First-principles data

Calculations on an ultrathin sheet of ordered MoS₀.₅Se₁.₅ with WC (remark: doubtful) yield an ionization energy of 5.6 eV.
Calculations on ordered InTe₀.₂₅Se₀.₂₅S₀.₅ in P3m1, no. 156 with DFT-LDA (remark: doubtful: the gap is so narrow that the bands may be inverted) yield a mean electron mass of 0.05 m_e.
Calculations on sodium hydrosulfide in P4/nmm, no. 129 with PET-OMAD-S+D3(BJ) (machine-learned potential) yield an energy relative to the Pbcm structure of 29.22 meV/atom.
With GGA-PBEsol, we obtain for ordered Hg₀.₂₅Mg₀.₇₅S₀.₇₅Se₀.₂₅ in P3m1, no. 156 a mean electron mass of 0.17 m_e.
With GGA-PBEsol, we obtain for LiBrF in I4/mmm a calculated smallest direct gap of 0.659 eV.
Calculations on TaNbWC3 in P3m1 (-2.25% uniaxial strain along [0001]) with r²SCAN yield a mean transverse strain of 0.677 %.
With optB88-vdW, we obtain for rock-salt tin selenide a bulk modulus of 48 GPa. Experiment gives SnSe (alpha-SnSe, GeS type, orthorhombic Pnma) a bulk modulus of 31.1 GPa (synchrotron powder XRD in DAC).
Calculations on ordered W₀.₅Mo₀.₅Se₂ in Pmmn, no. 59 with GFN1-xTB (tight binding) (remark: without LO-TO splitting) yield a top optical phonon of 305 cm-1.
Calculations on CdMnSeTe in R3m, no. 160 with GGA-PBE (remark: not the ground state) yield a net moment of 1.2 μB/atom.
With GGA-PBE, we obtain for ZrSn2HfO8 in I-4 an energy of formation of -2.5 eV/atom.
With r²SCAN, we obtain for ordered Cd₀.₆Hg₀.₂Zn₀.₂Te in Cm, no. 8 a volume of 34 Å³/atom.
Calculations on Ga₃AsSb₂ in Imm2, no. 44 with GGA-PBEsol (remark: without LO-TO splitting) yield a top optical phonon of 255 cm-1.
Calculations on Pb₂TiSnO₆ in Amm2, no. 38 with GGA-PBEsol yield a lattice constant a of 3.995 Å, a lattice constant b of 7.966 Å, a lattice constant c of 8.236 Å, a density of 8.578 g/cm³ and a mean distance to the nearest neighbour of 2.045 Å.
Calculations on an ultrathin sheet of gallium(III) sulfide with HSE06@PBE yield a calculated smallest direct gap of 1.595 eV.
Calculations on Pt₃SSe₅ in P3m1, no. 156 (-1.5% biaxial strain parallel to (0001)) with LDA+SOC yield a density of states within about 0.2 eV of the Fermi level of 0.234 states/eV per atom.
Calculations on ZnAg₃ in Pm3̄m, no. 221 with GGA-PBE yield a density of 9.450 g/cm³, a mean distance to the nearest neighbour of 2.891 Å, a lattice constant a of 4.089 Å and a mean distance from the Zn site to its 12 nearest neighbours of 2.891 Å.
Calculations on CsCaHfNbO₆ in F4̄3m, no. 216 with r²SCAN (remark: doubtful) yield a hole mass (harmonic mean over directions) of 1.463 m_e.
Calculations on periclase (magnesium oxide) (-1.6% strain applied along the [111] axis) with r²SCAN yield an energy relative to the unstrained cell of 2.920 meV/atom and a uniaxial stress, positive in tension of -5.844 GPa.
With DFT-LDA, we obtain for hexagonal Ge2Sb2Te5 in P-3m1 a volume of 29 Å³/atom.
With PET-MAD-S 1.6 (machine-learned potential), we obtain for SnMgSeTe in P3m1, no. 156 a lowest optical phonon at the zone centre (negative if imaginary) of 51.10 cm⁻¹.
With r²SCAN, we obtain for tantalum pentoxide in Cmmm, no. 65 (-3% strain applied along the [100] axis) (remark: doubtful) a mean electron mass of 0.60 m_e.
Calculations on Zn2SnSiO6 in R3 with GGA-PBEsol yield a calculated smallest direct gap of 1.782 eV.
With PET-OMat-S (machine-learned potential), we obtain for K2TaNbO6 in P4/mmm a volume of 13 Å³/atom.
Calculations on LaBiAl2O6 in P4/nbm with HSE06@PBE yield a calculated band gap of 4.3 eV.